DFT results

[r2SCAN] trithorium tetraphosphide (I-43d, cubic): formation enthalpy = -1.6 eV/atom; vs experiment: formation enthalpy = -273 kcal/mol (single crystal, 298 K)
[r2SCAN] Pb2Hf (P6_222, hexagonal): formation enthalpy = 0.0 eV/atom
[r2SCAN] SnSiTe5 (I-4, tetragonal): crystal density = 5.78 g/cm³, E_hull (compound itself excluded from the hull) = 132 meV per atom, E_coh per atom = 2.76 eV/atom, density of states at the Fermi energy = 0.23 per eV per atom
[r²SCAN+rVV10] SrHfSeS2 (Pnma): V/N = 24 Å3/atom
[r2SCAN] In9Ir2Cs (P6/mmm, hexagonal): crystal density = 8.45 g/cm³, E_hull (compound itself excluded from the hull) = -45 meV per atom, E_coh per atom = 3.36 eV/atom, density of states at the Fermi energy = 0.15 per eV per atom
[r²SCAN+rVV10] Y2MgCBr4 (R-3m), temperature: 300: direction-averaged phonon thermal conductivity of the isotopically pure crystal at 300 K from the Boltzmann transport equation with r2SCAN = 5.25 W m⁻¹ K⁻¹, r2SCAN BTE 4ph share of heat-carrying phonon scattering at T = 300 K = 8 %, phonon mean free path at 50% cumulative lattice thermal conductivity at 300 K (BTE, r2SCAN) = 22.5 nm
[r2SCAN] rubidium niobate (R3m, rhombohedral): maximum phonon frequency ω_max at the Gamma point (no NAC) = 609 cm⁻¹, frequency of the most intense Raman mode in the 120–400 cm⁻¹ range = 294 cm⁻¹, Raman efficiency of the most intense line between 120 and 400 cm⁻¹ = 1771.4 10⁻⁹ per cm and steradian, combined scattering efficiency of all Raman peaks from 120 to 400 cm⁻¹ (longitudinal optical phonons omitted) = 3899.7 10⁻⁹ per cm and steradian, area of the most intense Raman band in the 120–400 cm⁻¹ range as a percentage of the full-spectrum area = 29 %
[r²SCAN+D3] α-antimony(III) bromide: V/N = 34 Å3/atom; vs experiment: volume = 34.39 Å³/atom (diffraction)
[PBEsol] Ba3IrN3 (P63/m): crystal density = 7.02 g/cm³, density of states at the Fermi energy = 0.60 per eV per atom
[HSE06] ReTeS (F-43m, cubic): calculated band gap Eg = 0.6 eV
[GW (G0W0 from r²SCAN)] HgVO3 (P-1): calculated band gap Eg = 3.2 eV
[r²SCAN+rVV10] hexagonal mercury monoxide (P3_121, trigonal): crystal density = 11.21 g/cm³, E_hull (compound itself excluded from the hull) = -413 meV per atom, E_coh per atom = 2.24 eV/atom; vs experiment: density = 11.14 g/cm³ (trigonal); HgO (Pnma): cohesive energy = 400 kJ/mol (heats of formation)
[r2SCAN] Na6Mg2Bi3Sb4 (P4/nmm): magnetic moment per atom = 0.0 Bohr magnetons per atom
[r2SCAN] PtRb2 (Fm-3m, cubic): V/N = 40 Å3/atom
[r2SCAN] Pt2P3S (P-1, triclinic): low-frequency dielectric constant = 15
[r2SCAN] TaTiH3 (R3m, rhombohedral): formation enthalpy = -0.3 eV/atom
[r2SCAN] Be2BrF3 (P2_1, monoclinic): V/N = 15 Å3/atom
[r²SCAN+rVV10] MgRb2GeCl6 (Pmc2_1, orthorhombic): crystal density = 3.00 g/cm³, E_coh per atom = 3.45 eV/atom
[PBEsol] SrCu (P63/mmc): ρph(300 K) along the most conductive axis = 10.83 μΩ-cm, ratio of the largest to the smallest principal resistivity = 1.28, line resistivity at 8 nm linewidth and 300 K (square cross-section) = 22.8 μΩ-cm
[isotropic Eliashberg theory in PBEsol] InThLa2 (P4/mmm, tetragonal): superconducting Tc within the isotropic approximation to Eliashberg theory = 8.4 K
[r²SCAN+rVV10 with independent particles and HSE06's gap, at long wavelengths] TaRb3Se4 (Pnma, orthorhombic): static birefringence Δn (IPA) = 0.021, static refractive index in the independent-particle approximation = 2.10
[PBEsol] Hf2MgN3 (R3m, rhombohedral): crystal density = 9.78 g/cm³, density of states at the Fermi energy = 0.18 per eV per atom
[PBE] Ga3Ir (Pnma, orthorhombic): V/N = 17 Å3/atom
[r²SCAN+rVV10] CsTl7Te4O12 (P1, triclinic): maximum Brillouin figure of merit n⁷p²/(ρv) = 1086.2 10⁻⁹ m² s/kg, pressure coefficient of the mean refractive index = 70.40 10⁻³ per GPa, max. stress optical coefficient (SOC) = 56.21 per TPa, highest AO figure of merit for longitudinal acoustic waves = 317.1 10⁻¹⁵ s³/kg
[r²SCAN, from the optical spectrum] MoSe2S2 (R-3): ωp,intra = 1.61 eV
[r2SCAN] BaSi2B2O8 (P321, trigonal) (remark: without LO-TO splitting): maximum zone-center phonon frequency (no LO-TO splitting) = 1299 cm⁻¹
[r2SCAN] barium metatantalate (P4/mmm, tetragonal): V/N = 14 Å3/atom
[r²SCAN+rVV10] lithium metaborate (C2, monoclinic): magnetic moment per atom = 0.0 Bohr magnetons per atom
[r2SCAN] AlLi2Ge3 (P-4m2, tetragonal): V/N = 18 Å3/atom
[r2SCAN] Heusler GaZrNi2 (Fm-3m, cubic): V/N = 14 Å3/atom; vs experiment: volume = 14.21 Å³/atom (diffraction)
[PBEsol] Al3Pd2La (P6/mmm, hexagonal): ρph(300 K) along the most conductive axis = 14.49 μΩ-cm, ratio of the largest to the smallest principal resistivity = 1.22, phonon-limited electrical resistivity at 77 K from the Ziman formula = 2.73 μΩ-cm, temperature coefficient of resistivity (TCR) due to electron-phonon scattering at 300 K = 0.36 % per K, Drude relaxation time at 300 K = 10.1 fs, DFT-PBEsol intraband plasma frequency = 5.42 eV
[r2SCAN] ZrHfMg (P-3m1, trigonal): crystal density = 7.08 g/cm³, E_coh per atom = 4.56 eV/atom, density of states at the Fermi energy = 0.69 per eV per atom